DFT results

According to r2SCAN+rVV10, RbTlMgBr6 (P312) has a field gradient Vzz (Rb) of -2.13 ×10²¹ V/m², a field gradient's asymmetry (Rb) of 0.00, a quadrupole coupling size (Rb) of 6.87 MHz, a highest NQR line (Rb) of 3.44 MHz, a field gradient Vzz (Tl) of 0.079 ×10²¹ V/m² and a field gradient's asymmetry (Tl) of 0.00.
At the r2SCAN+U level, triclinic Sr3LaMn2W2O12 (P1) shows a mean Bader basin volume (Sr) of 16.0 Å³, a mean Bader basin volume (La) of 17.9 Å³, a mean Bader basin volume (Mn) of 9.5 Å³, a mean Bader basin volume (W) of 9.0 Å³ and a mean Bader basin volume (O) of 13.2 Å³.
According to r2SCAN+rVV10, K2NaInSb2 (Cmce) has a distance to the next valence band of 0.05 eV.
According to r²SCAN, orthorhombic Co3Ni (Imm2) has a net moment of 1.5 μB/atom.
At the r²SCAN level, orthorhombic Sr2PbGe2 (Cmmm) shows a colour CIELAB (L*) of 69, a colour CIELAB (a*) of -1, a colour CIELAB (b*) of -3 and a colour CIELAB (C*) of 3.
According to r²SCAN, rock-salt DyAs has a states at the Fermi level of 0.083 per eV per atom.
According to r²SCAN, orthorhombic Sc3AsP (Pmmn) has an electrons per atom (filled shells, P 3p) of 4.1 and a band centre from the Fermi level (filled shells, P 3p) of -3.65 eV.
According to r2SCAN+rVV10, monoclinic KIn2UCl8 (P2/m) has an energy of formation of -1.7 eV/atom.
At the r²SCAN level, triclinic Li3Y2MnS6 (P-1) shows an effective density of valence states at 300 K of 6.8e+19 per cm³, a distance to the next valence band of its spin of 0.68 eV and a distance to the valence top of the other spin of 0.54 eV.
According to r2SCAN shifted to the HSE06 gap + spin-orbit coupling, BiIn2S4 (P4/nnc) has a refractive index at 589 nm (across c) of 3.01 and a refractive index at 589 nm (along c) of 3.11.
According to r²SCAN, hexagonal GdZnGe (P63/mmc) has a volume of 21 Å³/atom.
At the r²SCAN level, monoclinic CaIrGaAl (C2/m) shows an elastic constant (C46) of 6.5 GPa.
At the r²SCAN level, cubic IrAgZn2 (Fm-3m) shows a permittivity at 633 nm (ε1) of -9.9 and a permittivity at 633 nm (ε2) of 16.
In experiments on CuSeO4 (Pnma), the ordered moment is 0.9 μB (for Cu, give or take 0.1, at 7.2 K, by neutron diffraction, on a powder). According to r2SCAN+U, triclinic CuSeO4 (P-1) has a largest spin moment within a sphere of 0.73 μB.
According to r²SCAN, trigonal NaBaPO4 (P3m1) has a mean Bader basin volume (Na) of 8.6 Å³, a mean Bader basin volume (Ba) of 23.1 Å³, a mean Bader basin volume (P) of 2.8 Å³ and a mean Bader basin volume (O) of 16.1 Å³.
According to r²SCAN, hexagonal V4AuSiC2 (P-6m2) has an interband ε2 (0.5 eV) of 51, an interband ε2 (0.75 eV) of 42, an interband ε2 (1 eV) of 49, an interband ε2 (1.25 eV) of 46, an interband ε2 (1.5 eV) of 33 and an interband ε2 (2 eV) of 20.
According to r2SCAN+rVV10, orthorhombic BaSrSn2Sb (Imm2) has a unscreened plasma energy of free electrons of 2.56 eV, a least unscreened plasma energy over polarisations of 2.43 eV, a lowest plasmon of 11.06 eV, a sunlight absorbed by an opaque piece of 60 %, a daylight through a 10 nm film of 36 % and a width of hyperbolic range of 0.04 eV.
At the r2SCAN+rVV10 level, GaSiPS (P3m1) shows a mean Bader basin volume (Ga) of 14.6 Å³, a mean Bader basin volume (Si) of 12.8 Å³, a mean Bader basin volume (P) of 30.2 Å³ and a mean Bader basin volume (S) of 27.4 Å³.
According to r2SCAN + spin-orbit coupling, hexagonal BaSnSeS (P63mc) has a valence spin splitting of 5 meV and a conduction spin splitting of 0.00 meV.
According to r2SCAN+U, monoclinic MnP2O7 (P21/c) has a bulk modulus of 88 GPa.
At the r2SCAN+rVV10 shifted to the HSE06 gap level, triclinic C10H18Cl4CuN4 (P-1) shows a refractive index at 589 nm (at 29° from c) of 1.64, a refractive index at 589 nm (nearly perpendicular to the ac plane) of 1.74 and a refractive index at 589 nm (at 34° from a) of 1.77.
According to r2SCAN+U+rVV10 shifted to the HSE06 gap, trigonal CsCrGe2Cl8 (P-3) has a refractive index at long wavelengths of 1.97, an electronic permittivity of 3.87, a refractive index at 589 nm of 2.04, a birefringence at long wavelengths of 0.046, a birefringence at 589 nm of 0.066 and a Abbe number of 19.
At the r²SCAN level, tetragonal LaCo2SbAs (P4/nmm) shows a mean Bader charge (La) of 1.53 e, a mean Bader charge (Co) of -0.14 e, a mean Bader charge (Sb) of -0.64 e and a mean Bader charge (As) of -0.60 e.
At the r2SCAN+rVV10 level, monoclinic K2Sc2USe6 (C2/m) shows a volume of 29 Å³/atom.